Within DFT-LDA, Pd2TiIn (Fm-3m) is found to have a lattice parameter a of 6.299 Å. When it is measured, a = 6.365 Å. Within revPBE+D3, rhombohedral tetraboron carbide (R-3m) is found to have a calculated energy band gap of 1.5 eV. Measurements on B4C (R-3m) find a band gap of 2.09 eV (boron carbide, exact stoichiometry not stated; later revised value). Within DFT (PBEsol), 1T-ZrSe2 (P-3m1) is found to have an average volume per atom of 25 A^3/atom. Within optB86b-vdW, diiron arsenide (P4/nmm) is found to have an elastic stiffness coefficient c33 of 306 GPa, an elastic stiffness coefficient c44 of 23.1 GPa and an elastic stiffness coefficient c66 of 57.2 GPa. Th3P4-type La3Se4 was studied in rev-vdW-DF2, where its formation enthalpy equals -2.1 eV/atom. Experimentally, it has a formation enthalpy of -1340 kJ/mol (298 K). Dy2O3 (Ia-3) was studied in r²SCANh (remark: 4f levels left out), where its calculated minimum direct band gap equals 5.33 eV. When Dy2O3 (Ia-3) is measured, the band gap is 5.0 eV. sodium bromate (P2_13) was studied in MS2, where its lattice parameter a equals 6.691 Å. In experiments on it, a = 6.707 Å (single crystal, 298.2 K, X-ray diffraction). Within HSEsol, scheelite-type strontium molybdate(VI) (remark: the highest of several in any direction) is found to have a longitudinal-optical (LO) phonon frequency at the Brillouin zone center of 954 cm⁻¹.